r2SCAN+rVV10 gives the barium antimonide Ba2Sb3 in #14 a V/N of 37.4 Å^3/atom. r2SCAN+rVV10 predicts that alpha-calcium has a V/N of 42.7 Å^3/atom. Experimentally, Ca (Fm-3m) has a volume of 43.34 Å³/atom (diffraction).